{"formula": "tungsten oxytrichloride", "sg": "P4_2nm", "xc": "GGA-PBE", "volume [Å^3/atom]": 27.9}
{"formula": "VFe", "sg": "Pm-3m", "xc": "r²SCAN", "volume [Å^3/atom]": 12.7, "lab value": "volume = 12.32 Å³/atom (diffraction)"}
{"formula": "LuB2C4", "sg": "Pmma", "xc": "r²SCAN", "volume [Å^3/atom]": 9.7}
{"formula": "RbZnAl2P3", "sg": "P42/mmc", "xc": "r²SCAN", "volume [Å^3/atom]": 22.3}
{"formula": "NaBa3N", "sg": "P63/mmc", "xc": "r²SCAN", "volume [Å^3/atom]": 43.8}
{"formula": "P2H3I3", "sg": "Cm", "xc": "rev-vdW-DF2", "volume [Å^3/atom]": 24.7}
{"formula": "LiFePd2", "sg": "P4/mmm", "xc": "r²SCAN", "volume [Å^3/atom]": 13.5}
{"formula": "Na6Li6Mg", "sg": "P6/mmm", "xc": "r²SCAN", "volume [Å^3/atom]": 28.7}
{"formula": "KFeMoF6", "sg": "Cm", "xc": "r2SCAN+U", "volume [Å^3/atom]": 15.5}
{"formula": "hexagonal GeSb4Te7", "sg": "P-3m1", "xc": "optB86b-vdW", "volume [Å^3/atom]": 31.6}
{"formula": "MoO3", "sg": "P-1", "xc": "r2SCAN+rVV10", "volume [Å^3/atom]": 13.2, "lab value": "MoO3 (Pnma): volume = 12.69 Å³/atom (diffraction)"}
{"formula": "beryllium silicon nitride", "sg": "Pm", "xc": "r2SCANh", "volume [Å^3/atom]": 8.2, "lab value": "BeSiN2 (Pna21): volume = 8.36 Å³/atom (diffraction)"}
{"formula": "EuAl3", "sg": "Pm-3m", "xc": "r²SCAN", "volume [Å^3/atom]": 20.2}
{"formula": "AcICl3", "sg": "P-1", "xc": "r2SCAN+rVV10", "volume [Å^3/atom]": 30.6}
{"formula": "CaGaSi", "sg": "P6_3/mmc", "xc": "r²SCAN", "volume [Å^3/atom]": 21.5}
{"formula": "Li4CuCl5", "sg": "P2/c", "xc": "r²SCAN", "volume [Å^3/atom]": 17.8}